Calculated properties

formula  symmetry  case  theory  remark  calculated Eg [eV]  expt.
trigonal ordered Ge0.2Si0.8C  #156  -  HSE06@PBE  -  2.56  -
tetragonal O6SnSr2Ti  #123  -  LDA  -  1.89  -
trigonal Bi3SeTe2  #164  at the lattice parameters of Bi3Te2S  r²SCAN+D3(BJ)-ATM  -  0.00  -
SnSSe  P-6m2  -  LDA  -  0.00  SnSSe (alloy, P-3m1): band gap 1.59 eV (nanostructure, diffuse reflectance)
monoclinic N4PSc5  #12  -1.5% strain applied along the [010] axis  PBE  -  0.00  -
trigonal ordered AlTe0.5Se0.25S0.25  #156  at p = 4 GPa  r²SCAN+D4  -  0.95  -
Mg2GeSiO6  Cc  -  HSEsol  -  5.36  -
CrTaO4  I41md  spins alternating (001) planes  PBEsol  -  0.62  CrTaO4 (alloy, P42/mnm): band gap 2.82 eV (UV-vis diffuse reflectance)
orthorhombic ordered Co2Hf0.5Zr0.5Si2  #65  sheared by +4.5% between the [001] and [100] axes  PBE  -  0.00  -
anatase-type tin(IV) oxide  #141  -  HSE06  -  3.27  SnO2 (tetragonal): band gap 3.6 eV (bulk value)
monoclinic ordered In0.5Ga0.25Al0.25As  #8  sheared by +3% between the [100] and [010] axes  PBE  doubtful: the gap is so narrow that the bands may be crossed or inverted  0.03  -
trigonal ordered Ge0.25Si0.75C  #156  -  PBE  -  1.99  -
orthorhombic Ge2N2O  #36  at p = 4 GPa  HSE06@PBE  -  4.47  -
orthorhombic Al2AsGaP2  #44  -  GW (G0W0@PBE)  -  2.09  -
trigonal In3Ni2  #164  at p = 9 GPa  PBE  -  0.00  -
orthorhombic PbYZn  #74  -  RPBE  -  0.00  -
Au2PdIn  P3m1  -  PBEsol  -  0.00  -
Ba2AlTaO6  P4/mmm  +2% biaxial strain in the (001) plane, other dimensions held  r2SCAN  -  1.20  -
trigonal BeSe2Zn  #156  sheared by +3% between the [0001] and [11-20] axes  r2SCAN  -  2.87  -
cubic CsPbBr3  Pm-3m  +3% biaxial strain in the (111) plane, other dimensions held  HSE06@PBE  -  2.17  -
In2PSb  P3m1  P3m1 order with 25% unlike pairs  r2SCAN  -  0.00  -
TaPt3  Pmmn  -3% biaxial strain in the (001) plane, other dimensions held  r2SCAN  -  0.00  -
monoclinic PtS4Sn  #10  +1% equibiaxial strain in (100), other strain components zero  GW (G0W0@PBE)  -  1.37  -
trigonal ordered SnReSe0.5Te3.5  #156  -  HSEsol  -  0.00  -